DFT results

- α-cristobalite-like CO2 (P41212): LDA mean electronic dielectric constant ε$_{∞}$ 3.303, static refractive index n(0) averaged over directions 1.817, optical birefringence (extraordinary minus ordinary) 0.006; vs observed: CO2 (cubic): refractive index = 1.4 (at 589 nm, solid CO2)
- rock-salt YbS (Fm-3m): GGA-PBE mean electronic dielectric constant ε$_{∞}$ 5.178, static refractive index n(0) averaged over directions 2.276, optical birefringence (extraordinary minus ordinary) 0.000
- ordered Sc$_{0.5}$Al$_{0.5}$N (P3m1), (0001) in-plane biaxial strain of -3%: GGA-PBEsol mean electronic dielectric constant ε$_{∞}$ 5.933
- Se (P3$_{1}$21), (0001) in-plane biaxial strain of +2%: PBE+D3(BJ) (remark: doubtful) mean electronic dielectric constant ε$_{∞}$ 18.05, static refractive index n(0) averaged over directions 4.248; vs observed: unstrained Se (P3121): electronic permittivity = 6.6 (in the basal plane, crystalline, infrared); unstrained Se (trigonal, class 32, P3121): refractive index = 2.737 (single crystal, at 1150 nm, in the basal plane)
- ordered Ge$_{0.25}$Si$_{0.75}$O$_{2}$ (C2/m), (100) in-plane biaxial strain of -1%: GGA-PBE mean electronic dielectric constant ε$_{∞}$ 3.632, static refractive index n(0) averaged over directions 1.906
- Ba2YTaO6 (Fm-3m): GGA-PBE mean electronic dielectric constant ε$_{∞}$ 4.608, static refractive index n(0) averaged over directions 2.147, optical birefringence (extraordinary minus ordinary) 0.000
- cubic GaN, at 1.5 GPa: GGA-PBE mean electronic dielectric constant ε$_{∞}$ 6.066; vs observed: GaN (zinc blende, F-43m) at ambient pressure: electronic permittivity = 5.35 (single crystal, 300 K)
- wurtzite GaP (P63mc): GGA-PBE (remark: doubtful) mean electronic dielectric constant ε$_{∞}$ 10.32; vs observed: GaP (zincblende, F-43m): electronic permittivity = 9.03
- CsCl-type RbI (Pm-3m), cell parameters taken from KI: GGA-PBEsol mean electronic dielectric constant ε$_{∞}$ 3.555; vs observed: unstrained RbI (phase not stated): electronic permittivity = 2.6 (from n squared)
- rock-salt KBr (Fm-3m): GGA-PBE mean electronic dielectric constant ε$_{∞}$ 2.506, static refractive index n(0) averaged over directions 1.583, optical birefringence (extraordinary minus ordinary) 0.000; vs observed: electronic permittivity = 2.33 (NaCl type), refractive index = 1.52 (at 10000 nm)
- potassium aluminum fluoride (KAlF$_{4}$) (I-4m2), strained +4.5% in shear between [100] and [001]: GGA-PBE mean electronic dielectric constant ε$_{∞}$ 1.820
- indium aluminum phosphide (In$_{2}$AlP$_{3}$) (Imm2): GGA-PBEsol (remark: doubtful) mean electronic dielectric constant ε$_{∞}$ 10.02
- Al2PAs (P3m1), +1% uniaxial strain along [0001]: r2SCAN+D3(BJ) mean electronic dielectric constant ε$_{∞}$ 7.723
- PbSiO$_{3}$ (Pm-3m), (111) in-plane biaxial strain of +1.6%: GGA-PBE mean electronic dielectric constant ε$_{∞}$ 6.005, static refractive index n(0) averaged over directions 2.450, optical birefringence (extraordinary minus ordinary) 0.002, lowest q = 0 optical phonon frequency ν$_{opt}$ (minus sign if imaginary) -53.99 1/cm; vs observed: unstrained PbSiO3 (alamosite, P2/c): size of the birefringence = 0.021 (single crystal, at 589 nm); unstrained PbSiO3 (monoclinic): refractive index = 1.961 (at 589 nm, single value)
- NaMgSb (P4/nmm): GGA-PBE (remark: doubtful) mean electronic dielectric constant ε$_{∞}$ 9.494, static refractive index n(0) averaged over directions 3.081
- ZnSiN2 (R3m), at 6 GPa: PBE+D3(BJ) (remark: doubtful) mean electronic dielectric constant ε$_{∞}$ 5.792
- cubic BaZrO3 (Pm-3m), -2.25% biaxial strain in the (001) plane: LDA mean electronic dielectric constant ε$_{∞}$ 4.919; vs observed: unstrained BaZrO3 (Pm-3m): electronic permittivity = 4
- wurtzite AlSb (P6$_{3}$mc), (11-20) in-plane biaxial strain of +1.2%: GGA-PBE (remark: doubtful) mean electronic dielectric constant ε$_{∞}$ 11.98, static refractive index n(0) averaged over directions 3.462; vs observed: unstrained AlSb (F-43m): electronic permittivity = 10.24, refractive index = 3.2 (298 K)
- NbSe$_{2}$Br$_{2}$ (C2/m), (001) in-plane biaxial strain of +3.6%: r2SCAN+D3(BJ)-ATM (remark: doubtful) mean electronic dielectric constant ε$_{∞}$ 6.422, static refractive index n(0) averaged over directions 2.534
- zinc-blende SiC, (110) in-plane biaxial strain of +2.25%: GGA-PBEsol mean electronic dielectric constant ε$_{∞}$ 7.242, static refractive index n(0) averaged over directions 2.691; vs observed: unstrained SiC (3C, F-43m): electronic permittivity = 6.52; unstrained SiC (beta, F-43m): refractive index = 2.66 (at 568 nm)
- rock-salt NaCl (Fm-3m): GGA-PBE mean electronic dielectric constant ε$_{∞}$ 2.487, static refractive index n(0) averaged over directions 1.577, optical birefringence (extraordinary minus ordinary) 0.000; vs observed: electronic permittivity = 2.25 (NaCl structure, square of refractive index), refractive index = 1.5442 (at 589 nm, 293 K)
- potassium gold fluoride (K$_{2}$AuF$_{5}$) (Cmcm): PBE+D3(BJ) (remark: doubtful) mean electronic dielectric constant ε$_{∞}$ 1.982
- rubidium chloride (RbCl) (Fm-3m), cell parameters taken from KCl: GGA-PBEsol mean electronic dielectric constant ε$_{∞}$ 2.570, static refractive index n(0) averaged over directions 1.603, optical birefringence (extraordinary minus ordinary) 0.000; vs observed: unstrained RbCl (Fm-3m): electronic permittivity = 2.18 (298 K); unstrained RbCl (rocksalt, Fm-3m): refractive index = 1.49 (single crystal)
- KBaPbNbO$_{6}$ (F-43m): GGA-PBEsol mean electronic dielectric constant ε$_{∞}$ 5.719, static refractive index n(0) averaged over directions 2.392, optical birefringence (extraordinary minus ordinary) 0.000
- barium scandium tantalum oxide (Ba$_{2}$ScTaO$_{6}$) (P4/mmm), (110) in-plane biaxial strain of +1%: GGA-PBE (remark: doubtful) mean electronic dielectric constant ε$_{∞}$ 5.059, static refractive index n(0) averaged over directions 2.249
- potassium silver sulfide (K$_{5}$AgS$_{3}$) (P-62m), (0001) in-plane biaxial strain of +3%: GGA-PBEsol (remark: doubtful) mean electronic dielectric constant ε$_{∞}$ 4.021, static refractive index n(0) averaged over directions 2.005
- barium strontium titanium oxide (BaSrTi$_{2}$O$_{6}$) (Amm2): GGA-PBE mean electronic dielectric constant ε$_{∞}$ 6.058, static refractive index n(0) averaged over directions 2.461; vs observed: Ba0.5Sr0.5TiO3 (alloy, Pm-3m): electronic permittivity = 5.43 (298 K, square of refractive index, film deposited at 25% OMR, refractive index squared), refractive index = 2.45 (film, at 470 nm, 298 K)
- rutile TiO$_{2}$ (P4$_{2}$/mnm), uniaxially strained by +2% along [001]: GGA-PBEsol mean electronic dielectric constant ε$_{∞}$ 8.103, static refractive index n(0) averaged over directions 2.847; vs observed: unstrained TiO2 (rutile, P42/mnm): electronic permittivity = 7.37 (weighted mean over directions), refractive index = 2.76 (powder, pigment)
- hafnium oxide (HfO$_{2}$) (Pca2$_{1}$): GGA-PBEsol mean electronic dielectric constant ε$_{∞}$ 4.962; vs observed: HfO2 (phase not stated): electronic permittivity = 4 (from refractive index squared)
- potassium palladium carbide (K$_{2}$PdC$_{2}$) (P-3m1), cell parameters taken from Rb$_{2}$PdC$_{2}$: GGA-PBEsol (remark: doubtful) mean electronic dielectric constant ε$_{∞}$ 5.677, static refractive index n(0) averaged over directions 2.383
- lithium zinc nitride (LiZnN) (P-43m): LDA (remark: doubtful) mean electronic dielectric constant ε$_{∞}$ 6.577
- CdI2-type NiO$_{2}$: PBE+D3(BJ) (remark: doubtful) mean electronic dielectric constant ε$_{∞}$ 13.04